{"formula": "auricupride (AuCu3)", "case": "Fe atom occupying an Au lattice site, 1 out of 8", "xc": "DFT-r2SCAN", "density of electronic states g(E) within roughly 0.4 eV on either side of the Fermi level [states/eV per atom]": 0.339, "electron spin polarization in an energy window around EF [%]": -17.47, "highest spin magnetic moment among all atomic sites [Bohr magnetons]": 3.021}
{"formula": "Sn2PtS6", "sg": "C2/m", "xc": "r2SCAN+D3(BJ)", "lattice constant a [Å]": 13.12, "b lattice parameter [Å]": 3.623, "unit-cell edge length c [Å]": 8.419, "theoretical density [g cm⁻³]": 5.337, "average nearest-neighbor distance [Å]": 2.463, "β (conventional cell) [deg]": 103.7}
{"formula": "I4LiSc", "sg": "C2/m, no. 12", "case": "Te atom occupying an I lattice site (next to 1 Li and 2 Sc), 1 out of 24", "xc": "DFT (LDA)", "remark": "doubtful: it includes the strain energy of another functional's geometry", "substitution energy [eV]": 2.35}
{"formula": "skippenite (Bi2Se2Te)", "sg": "R-3m", "case": "Re substituting for Bi, 1 in 14", "xc": "DD-r2SCANH", "remark": "doubtful", "computed largest Eg near the Fermi energy [eV]": 0.478, "computed ε(lowest unoccupied) − ε(highest occupied) [eV]": 0.478, "lab value": "undoped Bi2Se2Te (alloy, R-3m): band gap 0.25 eV (ARPES at 10-80 K)"}
{"formula": "BiCuPd14", "sg": "Amm2, no. 38", "case": "neutral Cu-on-Pd antisite defect (site 2 of 7), 32-atom simulation cell", "xc": "DFT-r2SCAN", "average nearest-neighbor outward relaxation at the defect site [Å]": -0.032, "maximum host-atom displacement Δr_max [Å]": 0.051}
{"formula": "CdHgS4Zn2", "sg": "Pm, no. 6", "xc": "DFT-PBEsol", "hole conductivity effective mass (directional harmonic mean) [m_e]": 0.255, "isotropic shear modulus μ (Hill approximation) [GPa]": 23.10, "isotropic Young's modulus in the Voigt–Reuss–Hill (VRH) scheme [GPa]": 62.19, "highest phonon frequency at q = 0 for the cell used in the calculation [1/cm]": 325.1, "mixing energy relative to HgZn3S4 and HgCd3S4 in the Amm2 structure [meV/atom]": 17.01, "Poisson's ratio νH in the Hill approximation": 0.346}
{"formula": "CY2 (001) surface", "sg": "Fd-3m, no. 227", "case": "10.2 Å thin film", "xc": "r2SCAN+SOC", "work function φ [eV]": 2.82, "lab value": "CY2 (R-3m): work function 2.9 eV (polycrystal, photoelectron spectroscopy)"}
{"formula": "Ba3Pt7Sn2", "sg": "C2/m, no. 12", "case": "neutral Sn monovacancy, vs. pure elements, 36 atoms/cell", "xc": "DFT-PBEsol", "ΔEf [eV]": 1.27}
{"formula": "Bi5SbS3Te6", "case": "neutral S vacancy (site 2 of 3) in a sheet, 30-atom cell, from the pure elements", "xc": "DFT (LDA)", "remark": "doubtful: it includes the strain energy of another functional's geometry", "ΔEf [eV]": 1.61}
{"formula": "Bi2Sr6Zn (10-10) surface", "sg": "P-62m, no. 189", "case": "7.6 Å thin film", "xc": "DFT-PBEsol", "surface energy γ [J/m²]": 0.47}
{"formula": "Au8Sn (001) surface", "sg": "I4/mmm, no. 139", "case": "8.2 Å thin film", "xc": "HSE12", "computed band gap Eg [eV]": 0.00}
{"formula": "Hf3S4Se4Ti", "case": "Y atom occupying a Hf lattice site (site 2 of 3) in a sheet, 1 out of 9", "xc": "DFT-r2SCAN", "computed largest Eg near the Fermi energy [eV]": 0.642, "computed ε(lowest unoccupied) − ε(highest occupied) [eV]": 0.000}